Simulation summary

Calculations on Mg5ZnO6 (C2/m) (+2.4% biaxial strain in the (001) plane) with PET-OMAD-S (machine-learned potential) yield a volume per atom of 9.7 Å³/atom. With MACE-MPA-0 (machine-learned potential), we obtain for trigonal MgCu2O3 (P3m1, No. 156) a volume per atom of 11.9 Å³/atom. When MgCu2O3 (Pmmn) is measured, the volume is 9.94 Å³/atom (diffraction). With SevenNet-l3i5 (machine-learned potential), we obtain for orthorhombic Mg3ZnO4 (Cmmm, No. 65) a volume per atom of 9.8 Å³/atom. Calculations on Ta2GaAl (Pmmm) (-1.5% biaxial strain in the (001) plane) with DFT-PBEsol yield a volume per atom of 15.9 Å³/atom. Calculations on Nb2AsP (Pc) (+3% biaxial strain in the (001) plane) with DFT-PBEsol yield a volume per atom of 16.9 Å³/atom. Calculations on AlB2-type NbB2 (P6/mmm) with DFT-PBE yield a volume per atom of 9.3 Å³/atom. With DFT (LDA), we obtain for rhombohedral InF3 (R-3c, No. 167) (at a pressure of 4 GPa) a volume per atom of 12.4 Å³/atom. In experiments on InF3 (R-3c) at ambient pressure, the volume is 15.19 Å³/atom (diffraction). Calculations on monoclinic ZrPtS4 (C2/m, No. 12) (+0.75% (100) biaxial strain) with PET-OMat-S+D3(BJ) (machine-learned potential) yield a volume per atom of 20.3 Å³/atom. Calculations on tetragonal BaLi2Se2 (I4/mmm, No. 139) with DFT (LDA) yield a volume per atom of 21.8 Å³/atom. With DFT-PBEsol, we obtain for rock-salt TiC (Fm-3m, No. 225) a volume per atom of 9.9 Å³/atom. As measured, it has a volume of 10.13 Å³/atom (diffraction). With DFT-r2SCAN, we obtain for orthorhombic ZnSiN2 (Ima2, No. 46) a volume per atom of 11.8 Å³/atom. With DFT-PBE, we obtain for orthorhombic PrMnCu10 (Cmmm, No. 65) a volume per atom of 14.2 Å³/atom. With DFT-PBE, we obtain for rutile SnO2 (P42/mnm, No. 136) (-1.5% uniaxial strain parallel to [001]) a volume per atom of 12.6 Å³/atom. Experimentally, unstrained SnO2 (P42/mnm) has a volume of 11.92 Å³/atom (diffraction). With GFN1-xTB (tight binding), we obtain for orthorhombic Mo3WSe8 (Imm2, No. 44) (remark: doubtful: it relaxed to a cell whose proportions differ from the given one's by over 8%) a volume per atom of 19.7 Å³/atom. Calculations on LuAsSe2Te2 (P-6m2) with PBE+D3(BJ) yield a volume per atom of 26.0 Å³/atom. Calculations on orthorhombic HfTiN (Cmmm, No. 65) (-1.2% uniaxial strain parallel to [010]) with DFT-PBE yield a volume per atom of 13.9 Å³/atom.